{"compound": "Hf2ZrTe5Se", "space_group": "Cm, #8", "method": "r2SCAN+D3(BJ)", "volume per atom [Å3/atom]": 30.1}
{"compound": "InAlAsSb", "space_group": "Pmm2, #25", "system": "uniaxially strained by -1.2% along [010]", "method": "PBEsol", "volume per atom [Å3/atom]": 28.2}
{"compound": "Ru2Ga3", "space_group": "I4/mmm, #139", "system": "uniaxially strained by +1.5% along [100]", "method": "r2SCAN", "volume per atom [Å3/atom]": 13.9}
{"compound": "Ag2BC2", "space_group": "I4/mmm, #139", "method": "optB88-vdW", "volume per atom [Å3/atom]": 13.0}
{"compound": "NbWMo2Si8", "space_group": "Pmmm, #47", "method": "PET-OMat-S (machine-learned potential)", "volume per atom [Å3/atom]": 13.9}
{"compound": "Al2AsSb", "space_group": "P3m1, #156", "system": "+1% equibiaxial strain in (0001)", "method": "LDA+SOC", "volume per atom [Å3/atom]": 25.9}
{"compound": "Ta2Co", "space_group": "I4/mcm, #140", "method": "r2SCAN", "volume per atom [Å3/atom]": 15.3, "experimental value": "volume = 15.49 Å³/atom (diffraction)"}
{"compound": "YIn2Al", "space_group": "P4/mmm", "method": "HSE06", "volume per atom [Å3/atom]": 22.8}
{"compound": "GeVAsO6", "space_group": "P312, #149", "method": "r2SCAN+rVV10", "volume per atom [Å3/atom]": 10.8}
{"compound": "Cd3Zn2S3Se2", "space_group": "R3m, #160", "method": "mBEEF", "volume per atom [Å3/atom]": 24.7}
{"compound": "VCrB2", "space_group": "Amm2", "system": "at 5 GPa", "method": "optB86b-vdW", "volume per atom [Å3/atom]": 8.5}
{"compound": "CsZn4Bi3", "space_group": "P4/mmm, #123", "method": "PET-MAD-S 1.6 (machine-learned potential)", "volume per atom [Å3/atom]": 29.7}
{"compound": "In4PAs3", "space_group": "Pm, #6", "method": "GFN1-xTB (tight binding)", "volume per atom [Å3/atom]": 27.6}
{"compound": "KRbMg3GeP4", "space_group": "P2, #3", "method": "PBEsol+D3(BJ)", "volume per atom [Å3/atom]": 22.9}
{"compound": "TaRu3Ga2", "space_group": "P4/mmm, #123", "method": "r2SCAN", "volume per atom [Å3/atom]": 14.3}
{"compound": "Cd2SnGeAs4", "space_group": "I-4", "method": "r2SCAN", "volume per atom [Å3/atom]": 26.8}